Computed values

Cd4Hg4S7Se (space group P3m1); PET-OMAD-S (machine-learned potential); mean atomic volume 25.4 A^3/atom
AlB₃P₂Sb₂ (space group Cmm2, #35); PET-MAD-S 1.6 (machine-learned potential); mean atomic volume 16.9 A^3/atom
AgNCO (space group Cmcm, #63), biaxial ε∥ = -2%, (100) plane; r²SCAN+D3(BJ); mean atomic volume 15.0 A^3/atom
Nb₂MoPt (space group Immm, #71); PET-OMat-S (machine-learned potential); mean atomic volume 17.0 A^3/atom
rock-salt barium monotelluride (space group Fm3̄m, #225); PET-OMAD-S (machine-learned potential); mean atomic volume 41.9 A^3/atom; vs expt.: volume = 42.62 Å³/atom (diffraction)
ordered Cd₀.₄Zn₀.₆S₀.₄Se₀.₆ (space group Imm2, #44), biaxial ε∥ = +1.5%, (001) plane; r²SCAN+D4; mean atomic volume 23.6 A^3/atom
Rb₄HI₂Cl (space group Cmmm, #65); DFT (r2SCAN); mean atomic volume 44.4 A^3/atom
CuVO₃ (space group Cmcm, #63); DFT (r2SCAN); mean atomic volume 13.8 A^3/atom
Pd₂Mg₃ (space group P3̄m1, #164); HISS; mean atomic volume 18.9 A^3/atom
ordered AlAs₀.₆₂₅Sb₀.₃₇₅ (space group R3m, #160); DFT (PBEsol); mean atomic volume 25.1 A^3/atom
TiAgIn (space group P6₃/mmc, #194); hybrid DFT (HSE06); mean atomic volume 18.6 A^3/atom
Sc₂RuIn (space group P4/mmm, #123); mBEEF; mean atomic volume 19.4 A^3/atom; vs expt.: volume = 19.23 Å³/atom (293 K, diffraction)